Calculated properties

- trigonal InRbSi2S6 (space group P32, trigonal): r²SCAN+rVV10 volume 25 Å³ per atom
- tetragonal ZrSiSe (zirconium silicon selenide) (space group P4/nmm, tetragonal): r²SCAN+rVV10 volume 19 Å³ per atom; vs experimental value: volume 18.30 Å³/atom (diffraction)
- hexagonal InNiY (space group P-62m, hexagonal): r²SCAN volume 20 Å³ per atom
- rhombohedral cesium tribromogermanate: optB86b-vdW volume 35 Å³ per atom
- orthorhombic OsW (space group Pnma, orthorhombic): r²SCAN volume 15 Å³ per atom
- tetragonal TcSc2H2 (space group I4/mmm, tetragonal): PBE volume 12 Å³ per atom
- CrI3 (space group P63/mcm): r²SCAN+rVV10 volume 35 Å³ per atom
- orthorhombic Ca(ClO2)2 (calcium chlorite) (space group Ccce, orthorhombic): r²SCAN volume 15 Å³ per atom; vs experimental value: volume 14.84 Å³/atom (293 K, diffraction)
- cubic double perovskite MoCaBa2O6: HSE06 volume 15 Å³ per atom; vs experimental value: volume 14.71 Å³/atom (diffraction)
- AcAg (space group Pm-3m): r²SCAN volume 31 Å³ per atom
- cubic Pt3Li2B (space group P4332, cubic): r²SCAN volume 13 Å³ per atom; vs experimental value: volume 12.84 Å³/atom (diffraction)
- tetragonal Au4CaLi2 (space group I4/mmm, tetragonal): r²SCAN volume 19 Å³ per atom
- orthorhombic Sc2TeS2 (space group Immm, orthorhombic): r²SCAN volume 25 Å³ per atom
- SnF2 (space group P4212): r²SCAN volume 21 Å³ per atom; vs experimental value: SnF2 (P212121): volume 18.11 Å³/atom (diffraction)
- tetragonal Ag3RhLu5La (space group P4mm, tetragonal): r²SCAN volume 24 Å³ per atom
- LiAgO2 (space group Pnma): r²SCAN volume 11 Å³ per atom